Calculated properties

## hexagonal Gd$_3$PtP$_3$ (P6$_3$/mmc, #194)
r²SCAN results
remark: the magnetic order is undecided
largest atomic moment: 7.03 μB
magnetisation: 1.61 T
size of the spin polarisation at Fermi level: 31 %
lead of parallel spins over the best other order: 0.0 meV per magnetic atom

## orthorhombic MgZn$_2$O$_3$ (Imm2, #44)
r²SCAN results
lattice thermal conductivity in its best direction at 300 K by the Boltzmann equation in r2SCAN: 39.60 W/(m K)

## tetragonal Ti$_2$IrCuGe$_2$ (I$\bar{4}$2d, #122), wavelength: 193
HSE06 with independent particles, at long wavelengths results
long-wave refractive index by independent particles on HSE06's bands: 4.21
long-wave birefringence by independent particles on HSE06's bands: 0.021

## tetragonal CaMg$_4$HgSi (P4/mmm, #123)
r2SCAN, for the best-conducting or the mean polarisation results
remark: above a zero of ε1 at 0.93 eV that is too damped to count
energy of the lowest plasmon for the best-conducting or the mean polarisation: 11.74 eV

## AgBi2InS5 (C2/m)
r²SCAN results
shear modulus: 22 GPa
Young's modulus: 57 GPa

## trigonal Ga$_2$OF$_4$(10$\bar{1}$1) (P$\bar{3}$c1, #165)
r²SCAN results
surface energy: 0.90 J/m2

## orthorhombic K$_2$LiAsO$_4$ (P2$_1$2$_1$2$_1$, #19)
GGA-PBEsol results
net magnetic moment: 0.00 μB/atom

## monoclinic Sr$_7$Mn$_4$O$_{13}$ (P2$_1$/c, #14)
r2SCAN+U results
density: 5.11 g/cm³
energy above competing phases: 25 meV/atom

## triclinic Ca$_4$Cu$_3$NiV$_4$O$_{16}$(OH)$_4$ (P$\bar{1}$, #2)
r²SCAN results
density: 3.90 g/cm³
energy above competing phases: -1 meV/atom
cohesive energy: 5.27 eV/atom

## orthorhombic LiScPt(0 0 1) (Cmcm, #63)
r2SCAN+rVV10 results
surface energy: 1.32 J/m2

## tetragonal Mn$_4$Ni$_2$Al$_3$ (I4/mmm, #139)
r²SCAN results
net magnetic moment: 0.00 μB/atom

## Ba6Sn2NBr (P21/c)
G0W0@r2SCAN results
electrons' onset of fast impact ionisation by G0W0: 2.2 eV
holes' onset of fast impact ionisation by G0W0: 5.5 eV
lifetime of electrons 15 eV above the conduction bottom by G0W0: 0.35 fs
calculated band gap by G0W0, as the ionisation rates use it: 1.07 eV

## AlGeSi3Te (R-3m)
r2SCAN+rVV10 results
net magnetic moment: 0.00 μB/atom

## hexagonal KTaW$_2$Si$_6$N$_{12}$ (P$\bar{6}$2m, #189)
r²SCAN results
bulk modulus: 115 GPa

## Cs5SiBiAs2 (P21/m), temperature: 300
r²SCAN results
lattice thermal conductivity along c at 300 K by the Boltzmann equation in r2SCAN: 0.18 W/(m K)

## PbBi6O12 (P-1)
r²SCAN results
net magnetic moment: 0.00 μB/atom

## NaCl-type SrTe
r2SCAN+rVV10 results
calculated band gap: 2.08 eV
expt.: smallest direct gap 3.6 eV (optical spectroscopy)

## tetragonal CsAgSe(0 0 1) (P4/nmm, #129)
r2SCAN+rVV10 results
ionization energy: 1.77 eV

## orthorhombic Sr$_6$Ge$_5$N$_2$(0 1 0) (Pmmn, #59)
r2SCAN+rVV10 results
surface energy: 0.97 J/m2

## triclinic Zr$_3$TiNb$_4$O$_{12}$N$_4$ (P1, #1)
HSE results
remark: without LO-TO splitting
highest zone-center phonon frequency: 856 cm-1

## TiV4B6 (Cmmm)
r²SCAN results
shear modulus: 249 GPa
Young's modulus: 577 GPa

## orthorhombic HfTiCuGa$_2$Al$_3$ (Pmm2, #25)
GGA-PBEsol results
formation energy: -0.43 eV/atom

## triclinic ZrMo$_8$O$_{26}$ (P$\bar{1}$, #2)
r²SCAN results
density: 4.17 g/cm³
energy above competing phases: 40 meV/atom
cohesive energy: 5.72 eV/atom

## cubic Ba$_4$Zn$_4$Sn$_{19}$ (I$\bar{4}$3m, #217), temperature: 600, bands: hse06, carriers: holes, doping: 19
strained cells' levels (r2SCAN, without spin-orbit coupling) results
holes' deformation potential: 2.4 eV